DFT results

Crystal & Space group & System & measured & Theory & Remark & Result \\
\hline
Ru5Ir3 & #25 & - & - & r2SCAN meta-GGA & - & V/N 13.8 Å³/atom \\
CeRuPN & #129 & - & - & r2SCAN meta-GGA & - & net spin moment 0.00 μB per atom \\
Zr5AuSb3 & #193 & - & - & r2SCAN meta-GGA & - & calculated E_gap 0.00 eV \\
CsLa2CuSe4 (130) & #63 & - & - & r2SCAN+rVV10 & - & ionization potential (IP) 4.22 eV \\
Nd5Ge3N (11-22) & #193 & - & - & r2SCAN meta-GGA & - & E_vac − EF 3.06 eV \\
hexagonal perovskite Ba5Ta4O15 & - & ion: O, by: vacancy, directions: 1 & - & a learned potential (on structures that it relaxed and DFT didn't) & - & MLIP migration energy for vacancy-mediated O diffusion along the most favorable pathway 1.42 eV \\
Zr3Ni3C & #227 & - & - & r2SCAN meta-GGA & - & bulk elastic modulus 176 GPa \\
Ba3Sn2P4 & P21/c & - & volume 30.63 Å³/atom (diffraction) & r2SCAN meta-GGA & - & V/N 31.4 Å³/atom \\
BiScO4 & #13 & - & - & r2SCAN's harmonic phonons & - & ΔEg(ZPR) at fixed lattice constants with r²SCAN phonons -401 meV; phonon-induced bandgap shift ΔEg at T = 300 K (r2SCAN phonons, no thermal expansion) -521 meV \\
LaFeRhSi2 & P4/nmm & - & - & r2SCAN meta-GGA & - & calculated E_gap 0.00 eV \\
tetragonal spinel cupric chromite (110) & - & - & - & r2SCAN+rVV10 & - & ionization potential (IP) 4.96 eV \\
Sc8OsV7O32 (010) & #5 & - & - & r2SCAN meta-GGA & - & surface formation energy 0.45 J/m2 \\
Ag8Sn3RuTe4S8 & Fmm2 & - & - & r2SCAN+rVV10 & - & enthalpy of formation -0.18 eV/atom \\
Ti15SiO32 & #1 & - & - & r2SCAN meta-GGA & - & Wulff shape elongation 1.15; Wulff area ratio A_{hkl}/A_total for the dominant form 19 %; ECS sphericity 0.909 \\
Cu16In7Al8BSe16S16 & P1 & - & - & r2SCANh & - & calculated E_gap 1.75 eV \\
Na2Pd3O4 & Immm & (001) surface & - & r2SCAN meta-GGA & - & surface formation energy 0.48 J/m2 \\
Mg3RhIn (010) & #63 & - & - & r2SCAN meta-GGA & - & surface formation energy 1.01 J/m2 \\
strontium gallium tantalate & #87 & ion: H, by: interstitial, directions: 3 & - & a learned potential (on structures that it relaxed and DFT didn't) & - & ML-potential 3D percolation barrier for interstitial H migration 0.57 eV \\
magnesium orthogermanate & #62 & - & Mg2GeO4 (spinel, Fd-3m): optical gap 5.1 eV (film, spectroscopic ellipsometry) & HSE06 hybrid DFT & - & calculated E_gap 5.50 eV \\
Ca2GdO3 & #164 & S_i defect & - & r2SCAN meta-GGA & with one O atom pushed out of its site & volume occupied by a single inserted S atom 36.2 Å³ \\
MgNiGeO4 (001) & #74 & - & - & r2SCAN+U & may be polar & surface formation energy 1.73 J/m2 \\
V2O3(SeO4)2 & #14 & - & - & r2SCAN meta-GGA & - & bulk elastic modulus 40 GPa \\
zinc perrhenate & #164 & - & - & rev-vdW-DF2 & - & V/N 16.3 Å³/atom \\
Ca4In6O13 & #45 & - & - & HSE06 with spin-orbit coupling where it matters, at 300 K & - & conduction-band DOS effective mass from HSE06 0.35 m_e \\
TiV2O4 & #2 & - & - & r2SCAN+U & - & elastic shear modulus 91 GPa; Young's modulus (Y) 231 GPa \\
MoCoB (102) & #62 & nonmagnetic calculation & - & r2SCAN meta-GGA & - & surface formation energy 3.83 J/m2 \\
ZrWTc2 & #225 & - & - & r2SCAN meta-GGA & - & V/N 16.1 Å³/atom \\
MnPt3B & Pm-3m & (111) surface & - & r2SCAN meta-GGA & perhaps lowered by a distortion & surface formation energy 0.84 J/m2 \\
GdFeO3-type YVO3 & - & - & band gap 1.5 eV (orthorhombic perovskite, G-type spin and C-type orbital order, single crystal, 10 K, reflectivity with Kramers-Kronig analysis) & r2SCAN+U & - & calculated smallest valence-to-conduction band separation at the same k-point 1.41 eV \\
NbNi2Ir & #63 & V_Nb[0] defect & - & r2SCAN meta-GGA & - & change in total cell magnetization due to one vacancy 1.38 Bohr magnetons \\
Mn5PdS8 & #216 & - & - & r2SCAN meta-GGA & - & net spin moment 0.64 μB per atom \\
Ca5Si2N6 (11-2) & #15 & - & - & r2SCAN meta-GGA & - & ionization potential (IP) 3.16 eV \\